Calculated properties

Task: estimate the DFT-PBEsol result for tetragonal HfZrTi2O8 [P422, tetragonal].
Answer: volume 10.3 A^3/atom

Q: What does MACE-MPA-0 (machine-learned potential) give for cubic zinc telluride?
A: The volume is 29.9 A^3/atom.
In experiments on it, the volume is 28.22 Å³/atom (diffraction).

Q: What does PBE+U give for hexagonal BaInCrO4 [P-6, hexagonal]?
A: The volume is 13.5 A^3/atom.

Q: What does GFN1-xTB (tight binding) give for monoclinic ordered Ga0.75Al0.25N [Cm, monoclinic]?
A: The volume is 12.8 A^3/atom.

Task: estimate the DFT-PBEsol result for hexagonal PdNi2 [P63/mmc, hexagonal] (at 2.5 GPa).
Answer: volume 12.0 A^3/atom

Q: What does PET-OMat-S (machine-learned potential) give for orthorhombic PdPt2 [Immm, orthorhombic]?
A: The volume is 15.5 A^3/atom.

Task: estimate the DFT-r2SCAN result for monoclinic ordered Si0.5Ge0.125Sn0.375 [P2, monoclinic] (+2% uniaxial strain along [010]).
Answer: volume 25.7 A^3/atom

Task: estimate the rigid-ion Morse (force field) result for ZrTiO4 [Cmmm] (-1.6% biaxial strain in the (100) plane).
Answer: volume 11.4 A^3/atom

Task: estimate the PET-OMAD-S (machine-learned potential) result for TiSiC2 [Cm] (at 2 GPa).
Answer: volume 11.5 A^3/atom

Q: What does DFT-PBEsol give for NaAsTe2 [P4/mbm] (at 4.5 GPa)?
A: The volume is 23.1 A^3/atom.

Task: estimate the PET-OMat-S (machine-learned potential) result for orthorhombic HgCdSeTe [Pmm2, orthorhombic].
Answer: volume 33.5 A^3/atom

Task: estimate the SevenNet-l3i5 (machine-learned potential) result for monoclinic ZrWAl6 [C2/m, monoclinic].
Answer: volume 16.2 A^3/atom

Q: What does GFN1-xTB (tight binding) give for cubic ordered Sn0.125Ge0.875 [P-43m, cubic]?
A: The volume is 25.2 A^3/atom.

Q: What does DFT-r2SCAN give for tetragonal ordered Al0.5Ga0.5N [P4/mmm, tetragonal]?
A: The volume is 8.8 A^3/atom.

Q: What does DFT (LDA) give for tetragonal Sn4ZnSe5 [I4/mmm, tetragonal] (at 2 GPa)?
A: The volume is 23.6 A^3/atom.

Task: estimate the DFT-PBE result for trigonal Co2NiSn6 [P-3m1, trigonal].
Answer: volume 20.2 A^3/atom

Q: What does PET-OMAD-S+D3(BJ) (machine-learned potential) give for hexagonal zinc metatitanate?
A: The volume is 10.0 A^3/atom.

Q: What does PET-OMAD-S (machine-learned potential) give for cubic LaSi2 (lanthanum disilicide) [P4132, cubic]?
A: The volume is 21.6 A^3/atom.

Task: estimate the PET-OMAD-S+D3(BJ) (machine-learned potential) result for trigonal GaAl2Sb3 [P3m1, trigonal].
Answer: volume 28.0 A^3/atom

Q: What does DFT-PBE give for orthorhombic Fe2Rh2Hg5 [Fmmm, orthorhombic]?
A: The volume is 20.1 A^3/atom.

Task: estimate the DFT-PBE result for AgIn3 [P4/mmm].
Answer: volume 24.3 A^3/atom

Q: What does DFT-PBEsol give for calcite-type SrCO3 [R-3c] (-3% uniaxial strain along [1-100])?
A: The volume is 14.2 A^3/atom.
When unstrained SrCO3 (Pnma) is measured, the volume is 12.84 Å³/atom (diffraction).

Task: estimate the PET-OMat-S (machine-learned potential) result for hexagonal MgSc7 [P-6m2, hexagonal] (-1.2% biaxial strain in the (0001) plane).
Answer: volume 24.1 A^3/atom

Task: estimate the GFN1-xTB (tight binding) result for hexagonal CoSi (cobalt monosilicide) [P63/mmc, hexagonal].
Answer: volume 12.9 A^3/atom

Task: estimate the rev-vdW-DF2 result for tetragonal ordered Sc0.5In0.5N [P4/mmm, tetragonal].
Answer: volume 12.3 A^3/atom

Task: estimate the GFN1-xTB (tight binding) result for rhombohedral GaAl3P3As [R3m, rhombohedral].
Answer: volume 21.7 A^3/atom

Q: What does rigid-ion Morse (force field) give for MgZn3O4 [Pmm2] (+0.75% biaxial strain in the (001) plane)?
A: The volume is 11.8 A^3/atom.

Task: estimate the DFT-PBEsol result for orthorhombic ordered NaCl0.6Br0.4 [Immm, orthorhombic].
Answer: volume 23.5 A^3/atom

Q: What does DFT-PBE give for trigonal Ga2O3 (gallium(III) oxide) [P-3m1, trigonal]?
A: The volume is 11.8 A^3/atom.
Measurements on Ga2O3 (C2/m) find a volume of 10.44 Å³/atom (273 K, diffraction).

Task: estimate the AM05 result for tetragonal CaSrHf2O6 [P4/mmm, tetragonal].
Answer: volume 13.6 A^3/atom

Task: estimate the DFT-PBE result for Pt6GeSi2 [P-62m].
Answer: volume 15.3 A^3/atom

Task: estimate the DFT-r2SCAN result for FeB-type hafnium monosilicide [Pnma, orthorhombic] (+1% uniaxial strain along [100]).
Answer: volume 17.0 A^3/atom
Experiment gives unstrained HfSi (Pnma) a volume of 16.97 Å³/atom (diffraction).